formula & space group & system & experiment & functional & remark & IP [eV] \\
\hline
(11-20) C2 Pb1 Si1 surface & P3m1, #156 & 6.8 Å thick film & - & PW91 & - & 4.70 \\
In2GaAs3 & I-4m2 & (100) surface, 8.4 Å film & - & PBE & - & 4.84 \\
Hf2 S4 Te2 Zr1 & C2/m, #12 & 2D sheet, 1-layer slab & - & r²SCAN+D3(BJ) & - & 5.85 \\
Mg1 O1 & - & film, in (110) orientation,, with a thickness of about 7 Å & - & TPSS & - & 4.54 \\
Ge5Si & P3m1 & (11-20) surface, 4.0 Å film, hydrogen-capped & - & LDA & - & 5.07 \\
(010) loellingite FeAs2 surface & - & 18.0 Å thick film & - & MS2 & doubtful & 5.23 \\
Bi3 Ge2 Sb1 Te8 & Pm, #6 & 2D sheet, thickness of 2 layers & - & LDA & doubtful & 4.97 \\
(11-20) Hg1 Mg1 Se1 Te1 surface & R3m, #160 & 9.0 Å thick film & - & PBE+D3(BJ) & - & 5.41 \\
(10-10) wurtzite ZnO surface & - & 8.5 Å thick film & ionisation energy = 8 eV ((10-10) face) & PBE0@PBE & - & 7.77 \\
(11-20) Hg1 Se2 Zn1 surface & R3m, #160 & 10.4 Å thick film & - & HSE06 & - & 6.02 \\
Sn3SeS2O3 & - & sheet & - & r²SCAN+D3(BJ) & doubtful & 6.64 \\
(001) orthorhombic BaF2 surface & Pnma, #62 & 4.0 Å thick film & - & HSE03 & - & 8.96 \\
Zn2SSe & P3m1 & (11-20) surface, 7.9 Å film & - & PBE & - & 6.02 \\
(100) In1 O2 S2 Ta1 surface & Cmmm, #65 & 13.5 Å thick film & - & PBE & - & 7.10 \\
Al2 I2 P2 Zn1 & - & 2D sheet & - & HSEsol & doubtful & 5.75 \\
Mo1 S3 Te3 W2 & - & 2D sheet & - & r²SCAN+D3(BJ) & doubtful & 5.94 \\